MS2 gives hcp Sc (space group P63/mmc) a longitudinal sound speed cl of 6.07 km s⁻¹, a transverse sound velocity of 3.60 km s⁻¹ and a Debye temperature of 407 K. In the lab, Sc (P63/mmc) shows a longitudinal speed of sound of 5.57 km/s (polycrystal, transducer transit time), a transverse speed of sound of 3.07 km/s and a Debye temperature of 359 K (hex, low-temperature value).
vdW-DF3-opt2 gives chalcopyrite AGS (space group #122) a longitudinal sound speed cl of 4.41 km s⁻¹, a transverse sound velocity of 1.99 km s⁻¹ and a Debye temperature of 237 K. In experiments on it, the Debye temperature is 255 K (T → 0 K).
r2SCAN+rVV10 predicts that gamma-trisilicon tetranitride (space group #227) has a longitudinal sound speed cl of 13.1 km s⁻¹, a transverse sound velocity of 8.24 km s⁻¹ and a Debye temperature of 1324 K. Experimentally, it has a longitudinal speed of sound of 12.55 km/s (cubic spinel (gamma), ceramic, Brillouin scattering) and a transverse speed of sound of 7.84 km/s (cubic spinel (gamma), ceramic, Brillouin scattering). Experimentally, Si3N4 (amorphous) has a Debye temperature of 985 K.
r2SCAN+D4 gives alpha-NbO2 (space group I41/a) a longitudinal sound speed cl of 7.83 km s⁻¹, a transverse sound velocity of 3.94 km s⁻¹ and a Debye temperature of 575 K. Experimentally, it has a longitudinal speed of sound of 7.877 km/s (tetragonal, 298 K, Hill average from single-crystal constants, ultrasonic pulse), a transverse speed of sound of 4.069 km/s (tetragonal, 298 K, Hill average from single-crystal constants, ultrasonic pulse) and a Debye temperature of 596 K (low-temperature phase (distorted rutile), from elastic constants).
GGA-PBEsol gives filled skutterudite LaOs4Sb12 a longitudinal sound speed cl of 4.41 km s⁻¹, a transverse sound velocity of 2.44 km s⁻¹ and a Debye temperature of 279 K. In experiments on LaOs4Sb12 (Im-3), the Debye temperature is 270 K (single crystal, calorimetric, relaxation calorimetry).
AM05 predicts that LuNiC2 (space group #38) has a longitudinal sound speed cl of 5.86 km s⁻¹, a transverse sound velocity of 3.41 km s⁻¹ and a Debye temperature of 498 K. Experiment gives LuNiC2 (monoclinic CDW superstructure, Cm) a Debye temperature of 500 K (single crystal, calorimetric, low temperature specific heat).
revPBE+D3 gives bromargyrite (silver(I) bromide) a longitudinal sound speed cl of 3.01 km s⁻¹, a transverse sound velocity of 1.24 km s⁻¹ and a Debye temperature of 139 K. When AgBr (Fm-3m) is measured, the longitudinal speed of sound is 2.9 km/s and the Debye temperature is 150 K.
LAK predicts that MgO (space group Fm-3m) has a longitudinal sound speed cl of 9.92 km s⁻¹, a transverse sound velocity of 6.17 km s⁻¹ and a Debye temperature of 961 K. Measurements on it find a longitudinal speed of sound of 9.5 km/s (298 K), a transverse speed of sound of 6.014 km/s (rock salt, 300 K, Hill average of single-crystal constants, ultrasonic pulse) and a Debye temperature of 946 K (periclase, single crystal).
rev-vdW-DF2 predicts that cerium hexaboride (space group #221) has a longitudinal sound speed cl of 8.32 km s⁻¹, a transverse sound velocity of 5.02 km s⁻¹ and a Debye temperature of 744 K. Measurements on it find a Debye temperature of 381 K (298 K, from elastic constants).
AM05 predicts that diamond cubic elemental silicon (space group #227) has a longitudinal sound speed cl of 8.69 km s⁻¹, a transverse sound velocity of 5.18 km s⁻¹ and a Debye temperature of 625 K. In experiments on it, the longitudinal speed of sound is 8490 m/s, or 8.49 km/s (typical value), the transverse speed of sound is 5.84 km/s (approximate, anisotropic) and the Debye temperature is 640 K (bulk value).
vdW-DF2 gives alpha-lanthanum(III) sulfide a longitudinal sound speed cl of 4.69 km s⁻¹, a transverse sound velocity of 2.46 km s⁻¹ and a Debye temperature of 272 K. Measurements on La2S3 (Pnma) find a Debye temperature of 317 K (α).
vdW-DF-cx gives rhombohedral bismuth triselenide (space group #166) a longitudinal sound speed cl of 2.99 km s⁻¹, a transverse sound velocity of 1.74 km s⁻¹ and a Debye temperature of 182 K. In experiments on it, the Debye temperature is 182 K.
vdW-DF2 predicts that rocksalt cadmium(II) oxide has a longitudinal sound speed cl of 4.78 km s⁻¹, a transverse sound velocity of 2.39 km s⁻¹ and a Debye temperature of 328 K. As measured, it has a Debye temperature of 415 K (cubic).
BLYP predicts that hexagonal Sc3In (space group P63/mmc) has a longitudinal sound speed cl of 4.88 km s⁻¹, a transverse sound velocity of 2.78 km s⁻¹ and a Debye temperature of 319 K. As measured, it has a Debye temperature of 343 K (from elastic constants, sound velocity).
RPBE gives CaBi2 (space group #63) a longitudinal sound speed cl of 2.65 km s⁻¹, a transverse sound velocity of 1.41 km s⁻¹ and a Debye temperature of 145 K. Experiment gives it a Debye temperature of 157 K (orthorhombic ZrSi2 type, single crystal, calorimetric, low-temperature specific heat in 500 Oe).
RPBE gives ThCr2Si2-type LaPd2As2 a longitudinal sound speed cl of 4.12 km s⁻¹, a transverse sound velocity of 2.03 km s⁻¹ and a Debye temperature of 247 K. Experiment gives it a Debye temperature of 261 K (ThCr2Si2 type, collapsed tetragonal, calorimetric).
revPBE gives AlB2-type MgB2 (space group P6/mmm) a longitudinal sound speed cl of 10.7 km s⁻¹, a transverse sound velocity of 6.66 km s⁻¹ and a Debye temperature of 994 K. As measured, it has a Debye temperature of 1050 K (calorimetric, specific heat).
RPBE gives orthorhombic NGO a longitudinal sound speed cl of 5.87 km s⁻¹, a transverse sound velocity of 3.18 km s⁻¹ and a Debye temperature of 455 K. In experiments on it, the Debye temperature is 514.2 K (77 K, from elastic constants, ultrasonic elastic constants).
RPBE predicts that spinel LiTi2O4 (space group Fd-3m) has a longitudinal sound speed cl of 7.71 km s⁻¹, a transverse sound velocity of 4.32 km s⁻¹ and a Debye temperature of 639 K. In experiments on it, the Debye temperature is 685 K (spinel, 10 K, calorimetric, specific heat T^3 term).
RPBE predicts that cadmium tin diphosphide chalcopyrite has a longitudinal sound speed cl of 4.45 km s⁻¹, a transverse sound velocity of 2.50 km s⁻¹ and a Debye temperature of 273 K. Measurements on it find a Debye temperature of 264 K (chalcopyrite).
BEEF-vdW gives rutile manganese difluoride (space group #136) a longitudinal sound speed cl of 5.62 km s⁻¹, a transverse sound velocity of 2.73 km s⁻¹ and a Debye temperature of 370 K. When it is measured, the longitudinal speed of sound is 5.71 km/s (rutile, polycrystal), the transverse speed of sound is 2.802 km/s (rutile, 298 K, isotropic Hill average from single-crystal elastic constants, ultrasonic pulse) and the Debye temperature is 397.6 K (rutile, 298 K, from elastic constants, from Hill average sound velocities at room temperature, resonance).
r²SCAN gives spinel CuRh2S4 (space group #227) a longitudinal sound speed cl of 5.49 km s⁻¹, a transverse sound velocity of 2.55 km s⁻¹ and a Debye temperature of 332 K.
MS2 gives KAl3(SO4)2(OH)6 (space group #166) a longitudinal sound speed cl of 6.75 km s⁻¹, a transverse sound velocity of 4.24 km s⁻¹ and a Debye temperature of 641 K.
optB88-vdW gives AlB2-type chromium diboride a longitudinal sound speed cl of 9.67 km s⁻¹, a transverse sound velocity of 5.88 km s⁻¹ and a Debye temperature of 970 K. Measurements on it find a Debye temperature of 545 K (calorimetric, low-temperature specific heat).